Simulation summary

- Sb₂S₃ (P2₁/c, No. 14): HSE06+D3 calculated energy band gap 1.96 eV; vs experiment: Sb2S3 (orthorhombic stibnite, Pnma): band gap 1.7 eV (single crystal, optical absorption)
- PdNb₂Te₆(403̄) slab (C2/m, No. 12): r²SCAN+rVV10 electron work function 4.95 eV
- murdochite-type MnMg₆O₈, temperature: 300, grain: 20, mass of: Mn, mass: 24.3: Boltzmann equation in r²SCAN+U, with Mn's mass set to 24.3 (remark: without scattering by spins) r2SCAN+U Boltzmann-transport lattice thermal conductivity κ_lat at 300 K, averaged over x, y and z, with the mass of one element artificially changed 17.31 W/mK, lattice thermal conductivity along the most conductive direction at 300 K from the Boltzmann transport equation (r2SCAN+U, atomic mass of one element changed) 17.31 W/mK, lattice thermal conductivity along the least conductive direction at 300 K (BTE, r2SCAN+U, atomic mass of one element modified) 17.31 W/mK, lattice thermal conductivity anisotropy ratio κ_max/κ_min at 300 K (BTE, r2SCAN+U, one element's mass changed) 1.00, average isotopically pure lattice thermal conductivity at 300 K (BTE, r2SCAN+U, atomic mass of one element modified) 18.04 W/mK, κ_lat(300 K) along the a axis from the BTE with r2SCAN+U force constants and mass substitution on one element 17.31 W/mK
- Fe3Co2 (I4/mmm): r²SCAN magnetization M 2.47 Bohr magnetons per atom
- GaSc₂Si (P2₁/m, No. 11): r²SCAN mass density 4.10 g cm⁻³, decomposition energy (negative if stable) -12 meV/atom, density of states at the Fermi energy 0.61 per eV per atom
- Tl₅HgTe₂(120) slab (Pbam, No. 55): r²SCAN electron work function 3.52 eV
- KO₃ (I4/mcm, No. 140): HSE06 calculated energy band gap 3.36 eV
- Mg3Nb2O8 (Cmce): r²SCAN modulus of rigidity (G) 61 GPa, Young's modulus 154 GPa
- BiCoHf (Pmma, No. 51): r²SCAN+rVV10 magnetization M 0.00 Bohr magnetons per atom
- CaOHI(213̄0) slab (P6₃mc, No. 186): r²SCAN+rVV10 surface formation energy 0.41 J/m²
- In₄HgTe₃(010) slab (P2/c, No. 13): r²SCAN electron work function 4.23 eV
- ZrSrN₂ (R3̄m, No. 166): Boltzmann equation in r²SCAN relative coherence contribution to the lattice thermal conductivity at 300 K (BTE, r2SCAN) 8.52 %, κ_L,max/κ_L,min at 300 K (r2SCAN, BTE) 1.33, r2SCAN BTE phonon thermal conductivity κ_ph in the direction of poorest heat conduction at 300 K 3.72 W/mK, mean relative phonon linewidth at 300 K (r2SCAN) 6.5 %, mean phonon thermal conductivity at 300 K calculated with the r2SCAN functional 4.54 W/mK
- Nb₃ZnS₆(0001) slab (P6₃22, No. 182): r²SCAN surface formation energy 0.49 J/m²
- InAsTe₃(112̄0) slab (R3m, No. 160): r²SCAN+rVV10 surface formation energy 0.40 J/m²
- Zr₈ON₄ (P4̄m2, No. 115), spin-orbit: if heavy: phonons alone in r²SCAN, at 300 K resistivity due to electron-phonon scattering at 300 K 82.85 micro-ohm cm, electron MFP at 300 K (r²SCAN, incl. SOC correction if any) 2.5 nm
- ZnCu₃Mg₂ (R3̄m, No. 166): r²SCAN room-temperature resistivity 4.8 micro-ohm cm